Task: estimate the SCAN+rVV10 result for Ca2RhPt3 (space group R-3m).
Answer: mean atomic volume 17.7 Å3/atom

Task: estimate the PET-OMAD-S (machine-learned potential) result for TaHfMoP3 (space group R3).
Answer: mean atomic volume 15.6 Å3/atom

Task: estimate the PET-OMAD-S+D3(BJ) (machine-learned potential) result for NaY2AgSe4 (space group P2/m) (at p = 4 GPa).
Answer: mean atomic volume 21.4 Å3/atom

Task: estimate the MACE-MPA-0 (machine-learned potential) result for L12 NbCo3.
Answer: mean atomic volume 12.2 Å3/atom

Task: estimate the B3LYP+SOC result for LuInV2O8 (space group I-4m2).
Answer: mean atomic volume 12.8 Å3/atom

Q: What does PET-MAD-S 1.6 (machine-learned potential) give for InAlN2 (space group Pmn21) (uniaxially strained by -0.8% along [010])?
A: The mean atomic volume is 12.7 Å3/atom.

Task: estimate the r2SCAN meta-GGA result for CSi2Ge3 (space group Imm2).
Answer: mean atomic volume 17.9 Å3/atom

Task: estimate the r2SCAN meta-GGA result for CGe7 (space group Pmm2).
Answer: mean atomic volume 19.7 Å3/atom

Task: estimate the r2SCAN meta-GGA result for Bi8PdRh3 (space group C2/m).
Answer: mean atomic volume 25.1 Å3/atom

Q: What does Stillinger-Weber (force field) give for Zn4SeS2Te (space group I-4)?
A: The mean atomic volume is 22.8 Å3/atom.

Task: estimate the r2SCAN meta-GGA result for Zr4CoAg (space group P4/mmm).
Answer: mean atomic volume 20.0 Å3/atom

Task: estimate the AM05 result for SrPd2Al3 (space group P6/mmm).
Answer: mean atomic volume 18.5 Å3/atom

Q: What does HISS give for Au4Si (space group Im-3m)?
A: The mean atomic volume is 19.4 Å3/atom.

Task: estimate the r2SCAN meta-GGA result for Ba2Ta2O7 (space group Imma).
Answer: mean atomic volume 14.8 Å3/atom

Task: estimate the mBEEF result for TaV2 Laves phase (space group Fd-3m) (uniaxially strained by -3% along [110]).
Answer: mean atomic volume 14.6 Å3/atom
Experiment gives unstrained TaV2 (Fd-3m) a volume of 15.29 Å³/atom (diffraction).

Q: What does DFT-LDA give for BaSr3S4 (space group P4/mmm)?
A: The mean atomic volume is 27.3 Å3/atom.